DFT results

Al$_{4}$Ga$_{2}$N$_{5}$P (No. 156) (+2.25% biaxial strain in the (11-20) plane, other dimensions held) was studied in AM05, where its calculated electronic band gap equals 0.0 eV.
Within DFT-LDA, In$_{3}$YN$_{4}$ (No. 215) is found to have an extraordinary minus ordinary refractive index of 0.000.
Within HSE06 hybrid DFT, BAl$_{3}$P$_{3}$Sb (No. 38) is found to have a formation energy per atom of -0.4 eV atom⁻¹.
corundum V2O3 (R-3c) (-1% biaxial strain in the (11-20) plane) was studied in mBEEF, where its calculated electronic band gap equals 0.0 eV. In the lab, unstrained V2O3 (monoclinic, antiferromagnetic insulator, C2/c) shows a band gap of 0.75 eV (single crystal, optical conductivity).
Within DFT (PBEsol), NiSrF$_{6}$ (No. 148) is found to have an atomic volume of 13 A^3/atom. As measured, NiSrF6 (R-3m) has a volume of 12.02 Å³/atom (diffraction).
Within DFT (PBEsol), Pb$_{3}$BeS$_{2}$Te$_{2}$ (No. 160) (remark: without LO-TO splitting) is found to have a highest phonon wavenumber at q = 0 (without LO–TO splitting) of 478 cm-1.
AlCdSbTe (No. 160) was studied in DFT (PBEsol) (remark: without LO-TO splitting), where its highest phonon wavenumber at q = 0 (without LO–TO splitting) equals 302 cm-1.
AgRuTiY (No. 99) was studied in DFT-LDA, where its formation energy per atom equals -0.3 eV atom⁻¹.
Within DFT (PBEsol), SnHf$_{5}$Se$_{12}$ (No. 22) is found to have a G$_{Hill}$ of 22.03 GPa, an E$_{VRH}$ of 56.14 GPa, a Γ-point frequency of the computational cell's topmost phonon branch of 237.9 cm-1, a Poisson's ratio from the Hill-averaged bulk and shear moduli of 0.274, an aggregate compressional wave velocity V$_{P}$ of 3.139 km s⁻¹ and a shear sound speed (polycrystalline) of 1.750 km s⁻¹.
Within GFN1-xTB (tight binding), ordered PbSe$_{0.5}$Te$_{0.5}$ (No. 166) (+3% biaxial strain in the (0001) plane, other dimensions held) is found to have an energy difference ΔE with respect to the unstrained lattice of 30.62 meV atom⁻¹ and an average in-plane normal stress (+ tensile, − compressive) of 5.513 GPa.
Within HISS+SOC, Ir$_{2}$RuNb (No. 123) is found to have a DOS within ~0.2 eV of E$_{F}$ of 0.372 states/eV per atom and a mean Fermi velocity ⟨v$_{F}$⟩ of 6.957 10⁵ m/s.
Within DFT (PBEsol), double perovskite La$_{2}$MgGeO$_{6}$ (+2% uniaxial strain along [11-20]) (remark: without LO-TO splitting) is found to have a highest phonon wavenumber at q = 0 (without LO–TO splitting) of 694 cm-1.
Mg$_{7}$Se$_{3}$Te$_{4}$ (No. 160) was studied in HSE06 hybrid DFT, where its calculated electronic band gap equals 2.6 eV.
Within PET-OMat-S (machine-learned potential), AlAg$_{2}$LaMg (No. 119) is found to have an atomic volume of 23 A^3/atom.
monoclinic AsFCl2 (Cm) (at 1.5 GPa) was studied in rVV10, where its a-axis lattice constant equals 5.874 angstrom, its lattice parameter b equals 10.21 angstrom, its lattice parameter c equals 4.044 angstrom, its calculated density equals 3.035 g/cc, its mean nearest-neighbour (NN) spacing equals 2.040 angstrom and its shortest Cl–X distance (X in the first shell) equals 2.259 angstrom.
Al$_{4}$RhCaSi$_{2}$ (No. 123) was studied in PET-OMAD-S (machine-learned potential), where its G$_{Hill}$ equals 46.89 GPa, its E$_{VRH}$ equals 119.3 GPa, its single-crystal elastic constant C11 equals 142.9 GPa, its single-crystal elastic constant C12 equals 52.15 GPa, its single-crystal elastic constant C13 equals 59.77 GPa and its single-crystal elastic constant C33 equals 158.1 GPa.